Calculations on green phase BaHo2CuO5 with PBE+D3 (remark: 4f moments left out) yield a μ_spin(Cu) of 0.54 Bohr magnetons. Calculations on YBCO (Ba2YCu3O7) with B3LYP yield a μ_spin(Cu) of 0.61 Bohr magnetons. With vdW-DF-cx, we obtain for copper aluminate spinel a μ_spin(Cu) of 0.62 Bohr magnetons. With PBE+D3, we obtain for tetragonal Ba2 Cl2 Cu3 O4 (#139) a μ_spin(Cu) of 0.41 Bohr magnetons. Measurements on Ba2 Cl2 Cu3 O4 (I4/mmm) find an ordered moment of 0.58 μB (for Cu, 5 K, neutron powder diffraction). With vdW-DF3-opt2, we obtain for paramelaconite (Cu4O3) a μ_spin(Cu) of 0.39 Bohr magnetons. Measurements on Cu4O3 (I41/amd) find an ordered moment of 0.46 μB (single crystal, for Cu, single-crystal neutron diffraction). Calculations on perovskite potassium copper fluoride (#140) with BEEF-vdW yield a μ_spin(Cu) of 0.62 Bohr magnetons. When it is measured, the ordered moment is 0.54 μB (tetragonal polytype, I4/mcm, for Cu). Calculations on Y-124 (Y-124) with PBE yield a μ_spin(Cu) of 0.00 Bohr magnetons. With rVV10, we obtain for CuCd(SeO3)2 (P21/c) a μ_spin(Cu) of 0.59 Bohr magnetons. Calculations on tetragonal Tl-2212 (#139) with r2SCAN yield a μ_spin(Cu) of 0.45 Bohr magnetons. With r2SCAN, we obtain for monoclinic CuF2 (P21/c) a μ_spin(Cu) of 0.74 Bohr magnetons. Experiment gives it an ordered moment of 0.75 μB (monoclinic distorted rutile, for Cu, neutron powder diffraction). Calculations on monoclinic copper oxysulfate (#12) with r²SCAN+rVV10 yield a μ_spin(Cu) of 0.65 Bohr magnetons. In the lab, it shows an ordered moment of 0.86 μB (monoclinic dolerophanite, for Cu, 1.5 K, neutron powder diffraction). Calculations on CuSO4 (Pnma) with PBE yield a μ_spin(Cu) of 0.57 Bohr magnetons. As measured, it has an ordered moment of 0.8 μB (CuSO4 type, for Cu, neutron diffraction). Calculations on monoclinic Ba2 Cu1 O6 Te1 (#12) with PBE0 yield a μ_spin(Cu) of 0.74 Bohr magnetons. Calculations on tetragonal Br2 Cu1 O2 Sr2 (#139) with HSE06 yield a μ_spin(Cu) of 0.67 Bohr magnetons. With PBE0, we obtain for BaEr2CuO5 (Pnma) (remark: 4f moments left out) a μ_spin(Cu) of 0.71 Bohr magnetons. Calculations on orthorhombic cesium tetrachlorocuprate (#62) with optB86b-vdW yield a μ_spin(Cu) of 0.49 Bohr magnetons.